Calculated properties

- Ba₆Si in P2₁/m, #11: r2SCAN maximum local magnetic moment 0.09 Bohr magnetons, saturation magnetisation μ_0M_s 0.00 T, unsigned degree of spin polarisation at EF 0.00 %, energy of the lowest non-ferromagnetic order relative to the ferromagnetic state -21 meV per magnetic atom
- Au₂RuSe₃ in Pca2₁, #29: r2SCAN+rVV10 net magnetization 0.00 μB per atom
- Mg₄Pd₇Sb₄ in P4̄3m, #215: r2SCAN average volume per atom 17.9 Å^3/atom
- Mg9SiSb2N2 in P-3m1: HSE06 calculated minimum vertical gap between the valence and conduction bands 0.46 eV
- Ag₃KSe₂ in C2/m, #12: r2SCAN+rVV10 net magnetization 0.00 μB per atom
- Al₃HO₅ in Cc, #9: the RPA on the volume (on r2SCAN's orbitals) volume in the random-phase approximation 8.11 Å^3/atom
- delafossite CuEuO₂: the free ion's multiplets 300 K effective moment of the f-block ion in the free-ion limit 3.1 Bohr magnetons
- N₄TiZr₂ in Cmc2₁, #36: r2SCAN ρ 5.99 g/cm3, E_hull (compound itself excluded from the hull) 42 meV per atom, atomization energy per atom 6.76 eV/atom, DOS at EF 0.02 per eV per atom
- Ni2SbP in Pmma: r2SCAN+rVV10 average volume per atom 14.5 Å^3/atom
- RbFeRh2O6 in R-3: r2SCAN+U ρ 4.58 g/cm3, E_hull (compound itself excluded from the hull) 80 meV per atom, DOS at EF 0.47 per eV per atom
- MnCoRhAs in F-43m, (110) surface: r2SCAN E_vac − EF 4.44 eV
- NiPd₂ in Immm, #71: PBEsol ρ 11.27 g/cm3, DOS at EF 1.64 per eV per atom
- CrO₄Ti in Cc, #9: r2SCAN+U formation enthalpy -2.65 eV/atom
- MoNb₁₂Sn₃ in Pmmm, #47, (114)-oriented surface: r2SCAN E_surf 2.22 J m⁻²
- Mo₂O₇Sr in P1, #1: r2SCAN average volume per atom 14.5 Å^3/atom
- PbPuTe₂ in R3̄m, #166: r2SCAN+rVV10 modulus of rigidity 22.6 GPa, elastic modulus (E) 58 GPa
- Cr₂O₁₁Ru₂ in P1̄, #2: r2SCAN+U+rVV10 net magnetization 0.00 μB per atom
- AuO₂Ru in Cmc2₁, #36: r2SCAN ρ 10.89 g/cm3, E_hull (compound itself excluded from the hull) 80 meV per atom, atomization energy per atom 4.66 eV/atom, DOS at EF 0.33 per eV per atom
- BaB2C4 in Ama2: r2SCAN ρ 3.69 g/cm3, E_hull (compound itself excluded from the hull) 1 meV per atom, atomization energy per atom 6.71 eV/atom, DOS at EF 0.00 per eV per atom
- ZnSnSe2 in I4/mcm: r2SCAN+rVV10 ρ 6.37 g/cm3, E_hull (compound itself excluded from the hull) 190 meV per atom, atomization energy per atom 3.10 eV/atom, DOS at EF 0.06 per eV per atom
- Bi (bismuth) in R3̄c, #167: r2SCAN+rVV10 formation enthalpy 0.10 eV/atom
- HNi₃Sc in P6₃/mmc, #194: r2SCAN formation enthalpy -0.39 eV/atom
- CuNiO₆Ru₂ in R3, #146: r2SCAN+U maximum local magnetic moment 1.59 Bohr magnetons, saturation magnetisation μ_0M_s 0.34 T, unsigned degree of spin polarisation at EF 100 %, energy of the lowest non-ferromagnetic order relative to the ferromagnetic state -51 meV per magnetic atom
- BaO₆U₂ in P4/mmm, #123: r2SCAN+U modulus of rigidity 55 GPa, elastic modulus (E) 147 GPa
- GaInV₆ in Pm3̄, #200, (210)-oriented surface: r2SCAN E_surf 2.10 J m⁻²
- Co₅MgNi₄Y₂ in R3m, #160: r2SCAN formation enthalpy -0.18 eV/atom
- Al₂BMoO₆ in Pnma, #62: r2SCAN+U formation enthalpy -2.83 eV/atom
- LaBO3 in R3m: HSE06 average volume per atom 12.3 Å^3/atom [experiment: LaBO3 (Pnma): volume 12.39 Å³/atom (296 K, diffraction)]
- Bi₃Ir₃O₁₄RhZr in R3̄m, #166, (112̄0)-oriented surface: PBEsol E_vac − EF 4.56 eV
- BeCo₆Si₁₂ in Cm, #8: r2SCAN ρ 5.08 g/cm3, E_hull (compound itself excluded from the hull) 78 meV per atom, atomization energy per atom 4.94 eV/atom, DOS at EF 0.21 per eV per atom
- O₅SbThY₃ in Imm2, #44: HSE06 calculated minimum vertical gap between the valence and conduction bands 0.21 eV
- Ge₂Te in Cmcm, #63: r2SCAN+rVV10 average volume per atom 27.8 Å^3/atom